Computed values

crystal; space group; system; functional; remark; result; experimental value
hexagonal CrSi₂; -; -1.5% biaxial strain in the (0001) plane; HSE; -; computed band gap 1.4 eV; unstrained CrSi2 (P6222): band gap 0.3 eV (approximate value)
AuSb3; P4/mmm; -; GGA-PBEsol; doubtful; "electronic DOS in a window of about ±0.2 eV centered on the Fermi energy 0.468 states/eV per atom; mean magnitude of the group velocity on the Fermi surface 10.23 10⁵ m/s"; -
Se₂Te₃Zn₅; R3m; -; PET-OMat-S (machine-learned potential); -; ΔEf -0.5 eV/atom; -
V; Im-3m; at 1.5 GPa; r²SCAN; -; V/N 13 Å^3/atom; V (Im-3m) at ambient pressure: volume 13.72 Å³/atom (diffraction)
LiLa4AuO8; Cmmm; +1.5% uniaxial strain along [001]; GGA-PBE; -; me* 1.25 m_e; -
O₃SrTi; Amm2; -; rigid-ion Morse (force field); doubtful; V/N 12 Å^3/atom; O3SrTi (Pm-3m): volume 11.85 Å³/atom (diffraction)
CsPbCl2Br; P4/mmm; -; GGA-PBE; -; minimum optical phonon frequency ω_min at the Γ point (imaginary modes negative) -28.22 cm-1; -
L12 Pt3In; Pm-3m; -; LAK; -; ΔEf -0.4 eV/atom; -